First-principles data

* Li2NbSe2 in P-4m2, +2.4% biaxial strain in the (001) plane: DFT (r2SCAN) mean density of states in a window of roughly ±0.2 eV centred on EF 0.764 states/eV per atom, energy difference ΔE with respect to the unstrained lattice 4.391 meV atom⁻¹, mean in-plane stress (negative in compression) 1.415 GPa
* In2GeSiO7 in Cm, +2.4% biaxial strain in the (010) plane, other dimensions held: PBE0@PBE theoretical smallest valence-to-conduction band gap at the same k-point 4.295 eV
* CdZnS2 in P3m1, +2% biaxial strain in the (0001) plane: DFT (PBEsol) cell parameter a 4.011 angstrom, lattice parameter c 12.85 angstrom, D_calc 4.490 g/cm³, average nearest-neighbour interatomic distance 2.398 angstrom, smallest first-neighbour distance of cadmium 2.492 angstrom, maximum first-shell Cd–neighbour separation r_max 2.516 angstrom
* Ba4HfZrTi2O12 in Amm2, +2% biaxial strain in the (100) plane: DFT (r2SCAN) (remark: doubtful) hole eff. mass (directional harmonic avg.) 1.423 m0
* hexagonal CdSe, +1.6% biaxial strain in the (0001) plane: PET-MAD-S 1.6 (machine-learned potential) (remark: without LO-TO splitting) ω_max(Γ) 180 cm-1
* MoWO6 in Amm2, +1.6% biaxial strain in the (001) plane: DFT (PBEsol) average volume per atom 14.2 Å^3/atom
* tetradymite-type Bi2Se2Te: HSE06@PBE theoretical energy band gap 0.99 eV; vs experiment: Bi2Se2Te (alloy, R-3m): band gap = 0.25 eV (ARPES at 10-80 K)
* AuCuSn2 in R-3: DFT (LDA) mean density of states in a window of roughly ±0.4 eV centred on EF 0.322 states/eV per atom
* Pb2BiNbO6 in P4/mmm: DFT (r2SCAN) mean density of states in a window of roughly ±0.2 eV centred on EF 0.174 states/eV per atom
* FeBiSbTe4, sheet: HSEsol (remark: doubtful: this k-mesh is coarse for a metal) work function Φ 4.56 eV
* Mg2EuCu9 in P63/mmc: DFT (LDA) total magnetic moment per atom 0.58 Bohr magnetons per atom
* Si3H, nanosheet, +2% biaxial strain in its plane: DFT (LDA) softest optical mode frequency at q = 0 (negative if unstable) 68.32 cm-1